GeH3BrClF (Pnma) | r2SCAN+rVV10 | cell volume per atom 19 Å^3/atom
Li3NbS2Se2 (Cmm2, no. 35) | AM05 | computed band gap 2.5 eV
CdMgSe6Zn4 (P3m1, no. 156), under uniaxial strain of -2.25% in the [1-100] direction, other dimensions fixed | MS-PBEl | effective mass of electrons 0.13 mₑ
CoGe4Hf4Ni3 (I-42m, no. 121) | HSE | DOS within ~0.4 eV of EF 0.324 states/eV per atom
Ba2CoNPt (P4/mmm, no. 123) | HSE | total magnetic moment per atom 0.0 μB/atom
V3W5 (Im-3m, no. 229) | r²SCAN | cell parameter a 6.198 angstrom | calculated density 14.95 g cm⁻³ | average nearest-neighbour interatomic distance 2.684 angstrom | minimum first-shell coordination distance d_min of V 2.684 angstrom | longest V–neighbour distance in the first coordination sphere 2.684 angstrom
Al2SSe2 (I41md, no. 109), under uniaxial strain of -3.6% in the [110] direction, other dimensions fixed | HSE | average nearest-neighbour interatomic distance 2.278 angstrom | minimum first-shell coordination distance d_min of S 2.193 angstrom | longest S–neighbour distance in the first coordination sphere 2.193 angstrom
O4Pb3 (Pbam, no. 55), biaxial ε∥ = -1%, (001) plane | GGA-PBEsol | cell volume per atom 16 Å^3/atom; vs measured: unstrained O4Pb3 (P42/mbc): volume 18.20 Å³/atom (293 K, diffraction)
cubic perovskite BaO3Ru (Pm-3m, no. 221), under 12 GPa pressure | PET-OMat-S (machine-learned potential) | polycrystalline longitudinal sound velocity 6.354 km s⁻¹ | aggregate shear-wave velocity VS 3.316 km s⁻¹ | ΘD (elastic) 477.2 K
Ge2La3Sn4 (C2/m, no. 12) | HSE | minimum optical phonon frequency ω_min at the Γ point (imaginary modes negative) 53.27 cm⁻¹
AsCoPt (F-43m, no. 216) | PET-OMat-S (machine-learned potential) | minimum optical phonon frequency ω_min at the Γ point (imaginary modes negative) 174.8 cm⁻¹
CN4Si2 (Aea2, no. 41) | WC (remark: doubtful) | hole eff. mass (directional harmonic avg.) 1.899 mₑ
Ni2Sc (Fd-3m, no. 227) | r²SCAN | cell volume per atom 13 Å^3/atom; vs measured: volume 13.72 Å³/atom (diffraction)
ordered PbZnSe0.5Te0.75S0.75 (Pm, no. 6) | GGA-PBEsol (remark: doubtful: the gap is so narrow that the bands may be inverted) | effective mass of electrons 0.36 mₑ
PbSe (Pm-3m, no. 221) | GGA-PBEsol | cell volume per atom 25 Å^3/atom; vs measured: PbSe (Fm-3m): volume 28.71 Å³/atom (diffraction)
Cu2CdHfSe4 (Aem2) | GW (G0W0 from r2SCAN) | computed band gap 0.6 eV